First-principles data

In experiments on InSb (F-43m), the volume is 33.98 Å³/atom (diffraction). At the PET-OMAD-S+D3(BJ) (machine-learned potential) level, zinc-blende indium antimonide [F-43m] shows a cell volume per atom of 33 A^3/atom.
At the PBE+D3(BJ) level, an atomically thin sheet of monoclinic BiSbTe<sub>3</sub> [P2<sub>1</sub>/m] (2 layers) shows a cleavage energy of 0.5 J m⁻².
According to rSCAN, a (110) slab of B2 TiZn [Pm-3m] (8.8 Å film) has a calculated band gap E<sub>g</sub> of 0.0 eV.
Experiment gives In (I4/mmm) a volume of 26.14 Å³/atom (diffraction). At the PET-MAD-S 1.6 (machine-learned potential) level, In [R-3m] (remark: doubtful: it relaxed to a cell whose proportions differ from the given one's by over 8%) shows a cell volume per atom of 26 A^3/atom.